{"compound": "costibite (cobalt antimony sulfide)", "method": "r2SCAN, for the best-conducting or the mean polarisation", "photon energy at which transitions between bands give an ε2 of 1 for the best-conducting or the mean polarisation [eV]": 0.87}
{"compound": "rhombohedral Ti2Os3Sb2", "space_group": "R3m, no. 160", "method": "HSE06", "calculated band gap [eV]": 1.26}
{"compound": "cubic germanium tetrabromide (GeBr4)", "space_group": "I-43m, no. 217", "method": "r2SCAN+rVV10", "volume [Å³ per atom]": 39.3, "measured": "GeBr4 (P21/c): volume = 34.68 Å³/atom (93 K, diffraction)"}
{"compound": "KTaN2", "space_group": "I-42d", "system": "temperature: 300, bands: hse06, carriers: holes, doping: 19", "method": "phonons at Γ and the response to a field (r2SCAN)", "static permittivity, as AMSET was given it": 11.5, "polar phonon's effective energy [meV]": 47}
{"compound": "orthorhombic CsGa2SnGe3Te2", "space_group": "Amm2, no. 38", "method": "r2SCAN", "ratio of the middle to the lowest plasma frequency": 3.6}
{"compound": "monoclinic HgPtS2", "space_group": "C2/m, no. 12", "method": "r2SCAN+rVV10", "remark": "without LO-TO splitting", "top optical phonon [cm⁻¹]": 368}
{"compound": "KSnGeH", "space_group": "P3m1", "method": "derived from G0W0@r2SCAN (with r2SCAN's spin-orbit coupling added)", "calculated mismatch between 1.7 eV and the gap by G0W0 with spin-orbit coupling [eV]": 0.64}
{"compound": "rhombohedral Ba2Rh3Pd", "space_group": "R-3m, no. 166", "system": "wavelength: 633, thickness: 10", "method": "PBEsol", "least plasma energy over polarisations [eV]": 2.90, "reflectance at 633 nm [%]": 57, "plasmonic quality −ε1/ε2 at 633 nm": 0.14, "lightness L*": 77, "redness a*": 5, "yellowness b*": 6}